Calculated properties

r2SCAN predicts that Hg<sub>2</sub>PCl<sub>2</sub> in C2/m (remark: without LO-TO splitting) has a top zone-centre optical mode of 466 cm^-1.

r2SCAN gives Hf<sub>3</sub>Sn in Pm-3m (cell parameters taken from Ti<sub>3</sub>Sn) (remark: without LO-TO splitting) a top zone-centre optical mode of 219 cm^-1.

r2SCAN gives Pb<sub>2</sub>O<sub>3</sub> in P2<sub>1</sub>/c (pressurized to 12 GPa) (remark: without LO-TO splitting) a top zone-centre optical mode of 634 cm^-1.

EAM (force field) predicts that Mo<sub>3</sub>Ag in Immm (remark: doubtful: it relaxed to a cell whose proportions differ from the given one's by over 8%; without LO-TO splitting) has a top zone-centre optical mode of 254 cm^-1.

r2SCAN+D3(BJ)-ATM predicts that ZnAl<sub>2</sub>SnO<sub>6</sub> in R3 (remark: without LO-TO splitting) has a top zone-centre optical mode of 713 cm^-1.

r2SCAN predicts that In<sub>2</sub>P<sub>2</sub>S<sub>2</sub>Te<sub>5</sub>Se in P1 (ε_[010] = +1%, uniaxial) (remark: without LO-TO splitting) has a top zone-centre optical mode of 518 cm^-1.

r2SCAN predicts that LaAlGa2O6 in R-3 (remark: without LO-TO splitting) has a top zone-centre optical mode of 655 cm^-1.

PBEsol gives Si<sub>2</sub>Ge<sub>3</sub>C in Imm2 (pressurized to 20 GPa) (remark: without LO-TO splitting) a top zone-centre optical mode of 754 cm^-1.

PBEsol predicts that Mg3Ga2O6 in R3m (remark: without LO-TO splitting) has a top zone-centre optical mode of 680 cm^-1.

LDA predicts that In<sub>2</sub>Al<sub>2</sub>SbAs<sub>3</sub> in P-4m2 (ε_[001] = +0.75%, uniaxial) (remark: without LO-TO splitting) has a top zone-centre optical mode of 356 cm^-1.

PBEsol predicts that CaFe<sub>2</sub>Si<sub>2</sub> in I4/mmm (remark: without LO-TO splitting) has a top zone-centre optical mode of 413 cm^-1.

r2SCAN predicts that CuO in P3m1 (remark: doubtful: a missing or small moment may come from starting with too little spin, or none; without LO-TO splitting) has a top zone-centre optical mode of 504 cm^-1. In the lab, CuO (monoclinic tenorite, C2/c) shows a highest zone-centre phonon of 633.5 cm⁻¹ (powder, in situ Raman).